Calculated properties

HgZnSe2 in P63mc / PET-MAD-S 1.6 (machine-learned potential) / Voigt–Reuss–Hill shear modulus: 19.40 GPa / Young's modulus (Voigt–Reuss–Hill average): 51.77 GPa / C11: 74.95 GPa / C12: 39.69 GPa / C13: 35.99 GPa / C33: 98.03 GPa
zinc-blende InAs, +2% biaxial strain parallel to (110) / SevenNet-l3i5 (machine-learned potential) (remark: without LO-TO splitting) / highest optical phonon frequency at Γ: 196 1/cm; vs experimental value: unstrained InAs (F-43m): highest zone-centre phonon 215 cm⁻¹ (polycrystal, far-infrared reflectivity)
Fe3AlB in Pm-3m, in the Ti3AlB lattice / GGA-PBE / total magnetic moment per atom: 1.39 μ_B/atom
TaMo3S4Se4 in P3m1, +1% biaxial strain in the (0001) plane / rev-vdW-DF2 / cell parameter a: 3.303 Å / c-axis lattice parameter: 25.16 Å / ρ: 6.378 g/cm³ / mean nearest-neighbour distance: 2.500 Å / minimum first-shell distance around Ta: 2.576 Å / d_max from Ta to its first coordination shell: 2.578 Å
Pt3PdGe2Si2 in Pm, -0.8% uniaxial strain along [001] / r²SCAN / cell parameter a: 5.704 Å / b: 3.644 Å / c-axis lattice parameter: 6.041 Å / ρ: 11.81 g/cm³ / mean nearest-neighbour distance: 2.434 Å / minimum first-shell distance around Ge: 2.480 Å
ordered Hf0.5Zr0.5GeO4 in I-4 / GGA-PBEsol (remark: doubtful) / orientationally averaged effective hole mass (harmonic average): 1.394 mₑ
ScYO3 in R-3c / PW91 (remark: doubtful: it includes the strain energy of another functional's geometry) / formation enthalpy: -3.46 eV/atom
rock-salt LaTe in Fm-3m / GGA-PBE / density of states within about 0.2 eV of the Fermi energy: 0.720 states/eV per atom / mean Fermi speed: 6.225 10⁵ m/s
In3Se2S in Cm / PET-OMAD-S+D3(BJ) (machine-learned potential) / mean atomic volume: 26.4 A^3/atom
TaVO5 in Cmmm, under 4.5 GPa / GGA-PBEsol / density of states within about 0.4 eV of the Fermi energy: 0.132 states/eV per atom
HfGeSi2O8 in I-4m2 / SevenNet-0+D3(BJ) (machine-learned potential) / mean atomic volume: 10.2 A^3/atom
NaCl-type CsI / GW (G0W0 from PBE) / calculated band-gap energy: 5.99 eV; vs experimental value: CsI (phase not stated): band gap 6.2 eV (Tl-activated, approximate)
Na2TiMoO6 in R3 / HSEsol / calculated lowest direct bandgap: 3.322 eV
HfSi3O8 in C2 / HSE / calculated band-gap energy: 6.89 eV
GaAs in P6_3mc, in the GaP lattice / HSE / calculated lowest direct bandgap: 1.819 eV; vs experimental value: unstrained GaAs (zincblende, F-43m): band gap 1.4 eV
ordered BaZr0.5Ti0.5O3 in P4/mmm, +2.4% axial strain in the [001] direction / MACE-MPA-0 (machine-learned potential) / mean atomic volume: 14.5 A^3/atom
TiTaO4 in P-4m2, under 16 GPa / RPBE / density of states within about 0.2 eV of the Fermi energy: 0.693 states/eV per atom / degree of spin polarisation around E_F: 85.03 % / highest spin moment of any atom: 0.560 μB
ReSSe in P-3m1 / r²SCAN (remark: doubtful: it includes the strain energy of another functional's geometry) / formation enthalpy: -0.21 eV/atom
RuCuAl in F-43m / RPBE / mean atomic volume: 15.6 A^3/atom
Ta3Al in Pm-3n / DFT-LDA / density of states within about 0.2 eV of the Fermi energy: 1.309 states/eV per atom
ordered Hg0.5Zn0.5S0.5Se0.5 in R3m, -3.6% axial strain in the [0001] direction / GGA-PBEsol / mean atomic volume: 23.6 A^3/atom
VW in Pm-3m / r²SCAN (remark: doubtful: it includes the strain energy of another functional's geometry) / ΔE (vs. Cmmm phase): -6.95 meV/atom
ZrHfS2Se2, sheet, on the lattice of ZrPtS2Se2 / GGA-PBE / VBM depth below vacuum: 5.66 eV
ordered Hf0.5Zr0.5BiI0.5Cl0.5, 2D slab / optB88-vdW / density of states within about 0.2 eV of the Fermi energy: 0.500 states/eV per atom